Computed values

According to r²SCAN+U, juangodoyite Na₂CuC₂O₆ has a mean atomic volume of 11.5 Å3/atom. In the lab, it shows a volume of 11.52 Å³/atom (120 K, diffraction).

At the DFT-HSE06 level, BaAu2S2 (I41/amd) shows a mean atomic volume of 27.4 Å3/atom. In experiments on BaAu2S2 (I41/amd), the volume is 26.10 Å³/atom (293 K, diffraction).

At the r²SCANh level, tetragonal lead(II) titanate shows a mean atomic volume of 13.2 Å3/atom. When it is measured, the volume is 12.67 Å³/atom (158 K, diffraction).

At the DFT-HSE06 level, tetragonal Al₂Cd₅Te₈ (I4̄m2, #119) shows a mean atomic volume of 34.0 Å3/atom.

According to DFT-r2SCAN, Ba4Sr2Lu3Bi3O18 (Cm) has a mean atomic volume of 15.2 Å3/atom.

According to r²SCAN+U, tetragonal NbMnMg₃₀O₃₂ (P4/mmm, #123) has a mean atomic volume of 9.5 Å3/atom.

At the DFT-r2SCAN level, LiSrBS3 (Pnma) shows a mean atomic volume of 20.3 Å3/atom. Experiment gives it a volume of 20.16 Å³/atom (diffraction).

At the r²SCANh level, Sr2Nb2O7 (Cmc21) shows a mean atomic volume of 13.8 Å3/atom. Experimentally, Sr2Nb2O7 (Cmc21) has a volume of 13.58 Å³/atom (diffraction).

At the DFT-r2SCAN level, tetragonal In₃Pd₁₂Pa (P4/mmm, #123) shows a mean atomic volume of 16.4 Å3/atom.

At the DFT-r2SCAN level, tetragonal GaCd₂AgO₄ (I4̄2m, #121) shows a mean atomic volume of 14.8 Å3/atom.

At the DFT-r2SCAN level, antiperovskite TlEr₃C (Pm3̄m, #221) shows a mean atomic volume of 22.6 Å3/atom.

According to DFT-r2SCAN, Sr3In2Ge (Cmcm) has a mean atomic volume of 33.7 Å3/atom.

At the PBE0 level, orthorhombic HfAl₂O₅ (Cmcm, #63) shows a mean atomic volume of 11.1 Å3/atom.

At the r²SCAN+rVV10 level, orthorhombic ordered In₀.₅Al₀.₅O (Pna2₁, #33) shows a mean atomic volume of 15.9 Å3/atom.

According to DFT-r2SCAN, ScBC (P63/mmc) has a mean atomic volume of 9.0 Å3/atom.

At the r²SCAN+rVV10 level, tetragonal Mn₄Y₃LaSi₄ (P4mm, #99) shows a mean atomic volume of 19.9 Å3/atom.